hexagonal Mn2Ge (P6_3/mmc, hexagonal) (+0.5% biaxial strain in the (0001) plane) was studied in DFT (PBEsol), where its DOS within ~0.2 eV of EF equals 0.931 states/eV per atom, its spin polarization P close to the Fermi level equals -18.60 %, its max. atomic spin moment ms equals 2.213 Bohr magnetons, its strain energy equals 0.797 meV per atom and its average in-plane normal stress (+ tensile, − compressive) equals 2.191 GPa.

Within SevenNet-l3i5 (machine-learned potential), orthorhombic La2Sc3P4As (Imm2, orthorhombic) is found to have a volume of 23 A^3/atom.

Fr3TeSe (P-6) was studied in rMGGAC, where its calculated electronic band gap equals 1.9 eV.

Within SG4, Hf4GeSi (I422) is found to have a volume of 19 A^3/atom.

tetragonal Mg3BN3 (P4/mmm, tetragonal) (+1% uniaxial strain along [001]) was studied in vdW-DF3-opt1, where its volume equals 11 A^3/atom. In the lab, unstrained Mg3BN3 (P63/mmc) shows a volume of 12.46 Å³/atom (diffraction).

Within PET-OMat-S (machine-learned potential), CsCaSbCl6 (P312) is found to have a formation energy per atom of -1.9 eV/atom.

rhombohedral CsAlC2S6 (R-3, rhombohedral) was studied in DFT (r2SCAN), where its formation energy per atom equals -0.4 eV/atom.

MgV2O6 (C2/m) was studied in DFT (PBEsol), where its density equals 3.116 g/cm3, its avg. NN distance rNN equals 1.737 angstrom, its cell parameter a equals 9.873 angstrom, its b lattice parameter equals 3.460 angstrom, its c-axis lattice parameter equals 7.001 angstrom and its lattice angle β of the conventional cell equals 98.07 °. As measured, it has a = 9.296, b = 3.5, c = 6.741 Å (monoclinic brannerite-type, powder XRD, on the paper's own axes).

Within DFT (PBEsol), wurtzite ZnO is found to have a density of 5.737 g/cm3, an avg. NN distance rNN of 1.969 angstrom, a cell parameter a of 3.230 angstrom, a c-axis lattice parameter of 5.215 angstrom and a mean bond length between the Zn site and its 4 nearest neighbours of 1.971 angstrom. As measured, ZnO (P63mc) has a density of 5.66 g/cm³ (hexagonal) and a = 3.24, c = 5.196 Å (wurtzite).

monoclinic ordered Sc2Se0.5S2.5 (Pm, monoclinic) was studied in DFT (PBEsol), where its direction-averaged hole mass mh (harmonic mean) equals 0.375 m0, its polycrystalline shear modulus in the Voigt-Reuss-Hill approximation equals 25.85 GPa, its modulus of elasticity (Hill average) equals 65.11 GPa, its max. Γ phonon freq. (computed cell) equals 370.5 1/cm, its mixing enthalpy with respect to P21/m Sc2Se3 and P21/m Sc2S3 equals 0.709 meV per atom and its νH equals 0.259.

tetragonal ordered In0.5Ga0.5N (I-42d, tetragonal) (-0.5% biaxial strain in the (001) plane) was studied in CHGNet 0.3.0 (machine-learned potential), where its volume equals 14 A^3/atom.

hexagonal MnAuGa (P6_3/mmc, hexagonal) was studied in DFT (LDA), where its net spin moment equals 1.1 Bohr magnetons per atom.

monoclinic Lu2BiPO8 (C2, monoclinic) was studied in DFT (r2SCAN), where its density equals 8.430 g/cm3, its avg. NN distance rNN equals 1.855 angstrom, its cell parameter a equals 7.109 angstrom, its b lattice parameter equals 11.05 angstrom, its c-axis lattice parameter equals 4.882 angstrom and its lattice angle β of the conventional cell equals 132.5 °.

tetragonal MgAgZn2Se4 (I-42m, tetragonal) was studied in hybrid DFT (HSE06) (remark: doubtful: the average over energy may be far from the value at the Fermi level itself, and can even change the other way), where its DOS within ~0.2 eV of EF equals 0.501 states/eV per atom.

hexagonal TiCo5 (P-62m, hexagonal) was studied in EAM (force field) (remark: without LO-TO splitting), where its highest-frequency Γ mode without LO–TO splitting equals 329 1/cm.

Within BEEF-vdW, orthorhombic HfScSi (Ima2, orthorhombic) is found to have a calculated electronic band gap of 0.0 eV.

Within OFR2, SrMg2N2 (P-3m1) is found to have a volume of 14 A^3/atom.

Within DFT (r2SCAN), trigonal WMoSi4C6 (P3m1, trigonal) is found to have a volume of 11 A^3/atom.

tetragonal Sc4PdHg (P4/mmm, tetragonal) was studied in SevenNet-l3i5 (machine-learned potential), where its polycrystalline shear modulus in the Voigt-Reuss-Hill approximation equals 16.14 GPa, its modulus of elasticity (Hill average) equals 44.69 GPa, its elastic stiffness c11 equals 87.98 GPa, its elastic stiffness c12 equals 49.24 GPa, its elastic stiffness c13 equals 58.28 GPa and its elastic stiffness c33 equals 72.39 GPa.

Within hybrid DFT (HSE06), tetragonal AgAlS2 (P-4m2, tetragonal) is found to have a calculated min. direct gap of 2.720 eV. As measured, AgAlS2 (chalcopyrite, I-42d) has a band gap of 3.13 eV.

Within HSE06+D3(BJ), tetragonal SiS2 (P4_2/nmc, tetragonal) is found to have a calculated electronic band gap of 2.6 eV.

Within hybrid DFT (HSE06), monoclinic TiVC (P2_1/m, monoclinic) is found to have a minimum optical phonon frequency ω_min at the Γ point (imaginary modes negative) of 202.4 1/cm.

α-AuO2F6 (at 3 GPa) was studied in HSE06+D3(BJ), where its net spin moment equals 0.1 Bohr magnetons per atom.

Within WC, InYAl (P63/mmc) is found to have a DOS within ~0.2 eV of EF of 0.428 states/eV per atom.